| Formula | Space group | Case | Functional | Remark | Result | experimental value |
|---|---|---|---|---|---|---|
| lithium magnesium cadmium antimonide (Li2MgCdSb2) | P-4m2, no. 115 | - | PBEsol | - | bulk modulus 41 GPa | - |
| Zn2InNO2 | Cmc21, no. 36 | - | PBEsol | - | shear modulus (Hill average) 42.63 GPa; Young's modulus (Hill average) 115.8 GPa; Poisson's ratio (Hill average) 0.358; longitudinal speed of sound in a polycrystal 5.571 km/s; transverse speed of sound in a polycrystal 2.619 km/s | - |
| sodium palladium oxide (Na2PdO3) | C2/m, no. 12 | - | HSE06 | - | calculated smallest direct gap 2.971 eV | - |
| gamma-gallium(II) selenide | R3m, no. 160 | uniaxially strained by +0.8% along [11-20] | HSE06+D3 | - | calculated smallest direct gap 1.824 eV; energy relative to the unstrained cell 0.374 meV/atom; uniaxial stress, positive in tension 0.967 GPa | unstrained GaSe (R3m): band gap = 2.01 eV (295 K, photoluminescence peak) |
| CTiV | P-3m1, no. 164 | periodic 2/2 multilayer | PBEsol | - | elastic constant C33 357.8 GPa; elastic constant C44 52.00 GPa; Drude plasma energy (mean over directions) 3.152 eV; Drude plasma energy (in the basal plane) 3.324 eV; Drude plasma energy (along c) 2.778 eV; resistivity times mean free path, ρλ (mean over directions) 14.51 10⁻¹⁶ Ω m² | - |
| Ga3BN4 | P-43m, no. 215 | - | r²SCAN | - | formation energy -0.61 eV per atom | - |
| indium gallium aluminum nitride (InGaAl2N4) | I-42m, no. 121 | biaxially strained by -2.4% in the (001) plane | r²SCAN | - | strain normal to the (001) plane 2.685 % | - |
| scandium manganese silicide (ScMn2Si2) | I4/mmm, no. 139 | same cell size and shape as ErMn2Si2 | PBEsol+SOC | - | magnetic moment 0.70 μB per atom | - |
| indium gallium aluminum phosphide (InGa2AlP4) | P3m1, no. 156 | - | HSE06 | - | volume 21.7 Å³ per atom | - |
| Cd3HgTe4 | R3m | at 2 GPa | r²SCAN | - | calculated band gap 0.65 eV | Cd0.75Hg0.25Te (alloy, F-43m): optical gap = 1.15 eV (film, electrodeposited as x = 0.72, annealed at 300 C with Hg loss, optical absorption) |
| ordered Si0.4375Ge0.5625 | P3m1, no. 156 | uniaxially strained by +1.6% along [0001] | r2SCAN+SOC | - | calculated band gap 0.26 eV | - |
| calcium platinum gallium oxide (Ca2PtGaO6) | R-3, no. 148 | under 4 GPa pressure | LDA | - | volume 10.7 Å³ per atom | - |
| barium indium tungsten oxide (Ba3In2WO9) | P-3m1, no. 164 | - | r²SCAN | - | lattice constant a 5.891 Å; lattice constant c 7.215 Å; density 7.424 g/cm³; mean distance to the nearest neighbour 2.168 Å | - |
| NiAs-type scandium monotelluride | P63/mmc, no. 194 | - | r²SCAN | - | lowest optical phonon at the zone centre (negative if imaginary) 119.4 cm⁻¹ | - |
| ordered Ga0.5Al0.5P | R3m, no. 160 | biaxially strained by +1.5% in the (0001) plane | N12 | without LO-TO splitting | highest zone-center phonon 442 cm⁻¹ | - |
| Ti4Co3Cu intermetallic | Pmmm, no. 47 | sheared by +1.5% between the [100] and [010] axes | vdW-DF2 | - | magnetic moment 0.23 μB per atom | - |